| crystal | space group | system | functional | remark | result | lab value |
|---|---|---|---|---|---|---|
| α-quartz GeO$_2$ | - | - | DFT-PBEsol | - | static dielectric constant ε$_0$ 6 | GeO2 (P42/mnm): static permittivity = 14.5 (single crystal, in the basal plane, infrared reflectance) |
| orthorhombic perovskite BaTiO$_3$ | - | uniaxial [010] strain of +1% | DFT-PBE | - | d$_{max}$ from Ba to its first coordination shell 3.093 Å; mean transverse normal strain -0.072 % | - |
| ordered Si$_{0.5}$Sn$_{0.5}$ | P6$_3$mc | relaxed from P63mc polymorph 1 | DFT-r2SCAN | doubtful: it includes the strain energy of another functional's geometry | relative energy vs. the R3m polymorph 1.93 meV atom⁻¹ | - |
| KNaNiF$_4$ | Fmm2 | -2% isotropic strain within the (110) plane | PET-OMat-S+D3(BJ) (machine-learned potential) | - | energy relative to the unstrained structure 3.433 meV atom⁻¹; mean biaxial stress (tension positive) -2.031 GPa | - |
| B$_8$N$_7$P | Cm | uniaxial [100] strain of +1.6% | PET-MAD-S 1.6 (machine-learned potential) | - | energy relative to the unstrained structure 3.959 meV atom⁻¹; uniaxial tensile stress (negative in compression) 11.95 GPa | - |
| InAl$_2$As$_3$ | C222 | uniaxial [010] strain of -0.8% | MACE-MPA-0+D3(BJ) (machine-learned potential) | - | energy relative to the unstrained structure 0.203 meV atom⁻¹; uniaxial tensile stress (negative in compression) -0.328 GPa | - |
| CdTi2SiO6 | P-3m1 | - | DFT-PBE | - | average DOS within approximately ±0.2 eV of the Fermi level 0.358 states/eV per atom | - |
| In4P3As | R3m | - | DFT-PBEsol | - | average volume per atom 26 Å^3/atom | - |
| Al$_3$PAsSb | P3m1 | - | DFT-PBE | doubtful | average electronic part of the relative permittivity 10.10; static refractive index n(0) averaged over directions 3.179 | - |
| Ta$_3$VO$_{10}$ | Pm | - | DFT-HSE06 | - | computed min. direct gap 2.678 eV | - |
| La$_4$TeS$_3$O$_4$ | Cm | +1% isotropic strain within the (100) plane | DFT-HSE06 | - | computed band gap E$_g$ 1.6 eV | - |
| SrCaSn$_2$O$_6$ | P4/mmm | - | SevenNet-l3i5 (machine-learned potential) | without LO-TO splitting | highest Γ-point phonon frequency 763 1/cm | - |
| MnRh$_3$B$_2$C$_2$ | P$\bar{6}$m2 | uniaxial [0001] strain of +2.4% | DFT-r2SCAN | - | average DOS within approximately ±0.2 eV of the Fermi level 0.267 states/eV per atom | - |
| GeZr$_2$TiO$_8$ | C2/m | lattice parameters set to HfZr$_2$TiO$_8$ values | DFT-r2SCAN | - | computed band gap E$_g$ 1.7 eV | - |
| tetradymite-type Sb2SeTe2 | R-3m | - | DFT (LDA) | - | computed band gap E$_g$ 0.0 eV | band gap = 0.34 eV (296 K, optical transmission) |
| zinc-blende Si$_{0.5}$Ge$_{0.5}$ | - | 4 GPa | PET-OMat-S (machine-learned potential) | without LO-TO splitting | highest Γ-point phonon frequency 418 1/cm | Si0.5Ge0.5 (diamond-type random alloy, Fd-3m): highest zone-centre phonon = 490 cm⁻¹ (film, 300 K, Raman scattering) |
| Mg$_2$SnSiO$_6$ | R3 | - | DFT-PBEsol | - | Debye temperature (elastic) 682.3 K | - |
| Mn6Rh2Zn5 | I-42m | - | DFT-PBE | - | net magnetic moment μ 0.0 Bohr magnetons per atom | - |
| antifluorite Mg$_2$Sn | Fm$\bar{3}$m | - | DFT-r2SCAN | - | isotropic shear modulus μ (Hill approximation) 36.02 GPa; E$_{Hill}$ 85.71 GPa; elastic stiffness c11 87.87 GPa; elastic stiffness c12 25.13 GPa; elastic stiffness c44 39.50 GPa | shear modulus = 34.2 GPa (Voigt average from measured stiffnesses), C11 = 82.4 GPa (sound velocities), C12 = 20.8 GPa, C44 = 36.6 GPa (300 K) |
| LuTlAsCl | - | sheet | PBE+D3(BJ) | - | mean in-plane stiffness (2D Young's modulus) 51.30 N/m | - |
| ScVSn$_2$ | Pmn2$_1$ | ferromagnetic configuration | DFT-PBEsol | - | net magnetic moment μ 0.3 Bohr magnetons per atom | - |
| Zr$_2$Sn$_2$S$_5$Se$_3$ | Pm | - | HSEsol | - | computed min. direct gap 1.166 eV | - |
| MgSiN$_2$ | P3m1 | lattice parameters set to MgGeN$_2$ values | PW91+SOC | - | computed min. direct gap 1.100 eV | MgSiN2 (Pna21): smallest direct gap = 6.35 eV (film, optical transmittance) |
| NaLi7O4 | P-43m | - | MACE-MPA-0 (machine-learned potential) | - | average volume per atom 9 Å^3/atom | - |
| GaIn$_2$BP$_4$ | Pm | +4.5% [010]/[001] shear strain | PBE+D3(BJ) | - | computed min. direct gap 0.224 eV | - |
| hexagonal MgB$_2$ | - | - | DFT-r2SCAN | - | average volume per atom 10 Å^3/atom | volume = 9.68 Å³/atom (diffraction) |
| Pb$_2$ZrTiO$_6$ | Imm2 | - | MACE-MPA-0 (machine-learned potential) | - | average volume per atom 14 Å^3/atom | - |
| SrN$_2$ | I4/mmm | - | rev-vdW-DF2 | - | average DOS within approximately ±0.2 eV of the Fermi level 0.520 states/eV per atom; mean Fermi speed 5.092 10⁵ m/s | - |
| cementite (Fe3C) | Pnma | - | RPBE | - | net magnetic moment μ 1.4 Bohr magnetons per atom | saturation moment per atom = 1.2 μB (cementite, 291 K, average per Fe atom at 18 C) |
| ordered In$_{0.75}$Ga$_{0.25}$Sb | R3m | uniaxial [0001] strain of +0.75% | DFT-PBE | - | average volume per atom 35 Å^3/atom | - |
| GaAl2PAs2 | P3m1 | +1.5% uniaxial strain along [0001] | DFT-PBE | - | effective mass of electrons 0.08 mₑ | - |
| Ge$_5$Sn$_7$ | Pmm2 | - | GFN1-xTB (tight binding) | - | B$_0$ 64 GPa | - |